Calculated properties

## PdBaH (P21/c, no. 14)
r²SCAN results
mass density: 5.97 g/cm3
energy above the convex hull of competing phases: 61 meV atom⁻¹
energy of cohesion: 3.40 eV per atom
density of states at the Fermi energy: 0.03 per eV per atom

## CuGaAl (R-3m)
r²SCAN results
mass density: 5.66 g/cm3
energy above the convex hull of competing phases: 4 meV atom⁻¹
energy of cohesion: 3.60 eV per atom
density of states at the Fermi energy: 0.27 per eV per atom

## CdTl2O2Cl4 (Cm, no. 8)
r²SCAN+rVV10 results
mass density: 5.92 g/cm3
energy above the convex hull of competing phases: 37 meV atom⁻¹
energy of cohesion: 2.92 eV per atom

## PbSc (Fm-3m, no. 225)
r²SCAN+rVV10 results
mass density: 7.95 g/cm3
energy above the convex hull of competing phases: 216 meV atom⁻¹
energy of cohesion: 3.98 eV per atom
density of states at the Fermi energy: 0.88 per eV per atom

## Ba2RhTaO6 (Fm-3m)
r²SCAN results
mass density: 8.18 g/cm3
energy of cohesion: 6.19 eV per atom

## AlN (F-43m)
r²SCAN+rVV10 results
mass density: 3.27 g/cm3
energy above the convex hull of competing phases: 24 meV atom⁻¹
energy of cohesion: 5.92 eV per atom
lab value: AlN (P63mc): density = 3.255 g/cm³ (ceramic, 98-99.8% purity), cohesive energy = 5.85 eV per atom (with the zero-point energy taken out)

## BiLi3O3 (R-3, no. 148)
r²SCAN results
mass density: 4.97 g/cm3
energy of cohesion: 3.88 eV per atom

## Al12As (R-3m, no. 166)
r²SCAN results
mass density: 3.15 g/cm3
energy above the convex hull of competing phases: 153 meV atom⁻¹
energy of cohesion: 3.48 eV per atom
density of states at the Fermi energy: 0.37 per eV per atom

## rock-salt ZrN (Fm-3m)
r²SCAN results
mass density: 7.25 g/cm3
energy of cohesion: 7.18 eV per atom
density of states at the Fermi energy: 0.32 per eV per atom
lab value: density = 7.32 g/cm³ (cubic, 293 K), cohesive energy = 7.51 eV per atom (cubic, atomization energy from thermochemical data at 298 K)

## InLaS2 (R-3m, no. 166)
GGA-PBE results
mass density: 4.51 g/cm3
energy above the convex hull of competing phases: 71 meV atom⁻¹
energy of cohesion: 4.61 eV per atom

## AuSrSi (P213, no. 198)
r²SCAN results
mass density: 7.10 g/cm3
energy above the convex hull of competing phases: 43 meV atom⁻¹
energy of cohesion: 3.98 eV per atom
density of states at the Fermi energy: 0.21 per eV per atom

## tetragonal yttrium oxychloride
r²SCAN+rVV10 results
mass density: 4.66 g/cm3
energy above the convex hull of competing phases: -111 meV atom⁻¹
energy of cohesion: 6.34 eV per atom